* Li6PAs (space group P-6m2, No. 187), +3% (10-10) biaxial strain: PBE c lattice constant 7.933 Å, density ρ 1.874 g/cm³, mean nearest-neighbour (NN) spacing 2.543 Å, minimum first-shell distance around As 2.490 Å, d_max from As to its first coordination shell 2.891 Å, out-of-plane strain ε⊥ for the (10-10) orientation -0.763 %
* GaNO4 (space group P3121, No. 152): LDA conduction-band effective mass 0.53 m₀
* rutile TiO2 (space group P42/mnm, No. 136): PBEsol direction-averaged hole mass mh (harmonic mean) 2.947 m₀; vs measured: TiO2 (anatase, I41/amd): hole mass = 0.8 m_e
* V (space group Im-3m): MS2 mean atomic volume 13.3 A^3/atom; vs measured: volume = 13.83 Å³/atom (diffraction)
* monoclinic MgWO4, -0.8% (100) biaxial strain: PBEsol lowest zone-centre optic mode frequency (negative when imaginary) 102.5 cm-1, mean clamped-ion dielectric constant 4.431, directionally averaged long-wavelength refractive index 2.105; vs measured: unstrained MgWO4 (P2/c): refractive index = 2.167 (at 1064 nm, greatest principal value, prisms)
* intermetallic Sc2AlBi3 (space group P-6m2, No. 187): PBEsol density ρ 7.746 g/cm³, mean nearest-neighbour (NN) spacing 2.964 Å, unit cell dimension a 4.275 Å, c lattice constant 10.07 Å, average of the 6 shortest interatomic distances from the Bi site 2.986 Å
* Pb3Sn2S2Se3 (space group R3m, No. 160), +3% (001) biaxial strain: PBEsol c lattice constant 50.02 Å, density ρ 7.083 g/cm³, mean nearest-neighbour (NN) spacing 2.871 Å, minimum first-shell distance around S 2.716 Å, d_max from S to its first coordination shell 3.167 Å, out-of-plane strain ε⊥ for the (001) orientation -3.025 %
* Mg3ZnO4 (magnesium zinc oxide) (space group C2/m, No. 12), ordered C2/m structure with 46% unlike-atom pairs: MACE-MPA-0 (machine-learned potential) mean atomic volume 9.8 A^3/atom